YRu12B6 (yttrium ruthenium boride) (No. 166) by r2SCAN meta-GGA -> volume 12.3 Å³ per atom
C12H11Cl3CoN6 (No. 2), at 1 GPa by r²SCAN+rVV10 -> volume 10.9 Å³ per atom [experimental value: C12H11Cl3CoN6 (P-1) at ambient pressure: volume 11.87 Å³/atom (100 K, diffraction)]
ZrClI3 (P63mc) by vdW-DF -> volume 48.4 Å³ per atom
intermetallic Pt8Cd (No. 139) by GFN1-xTB (tight binding) -> volume 16.9 Å³ per atom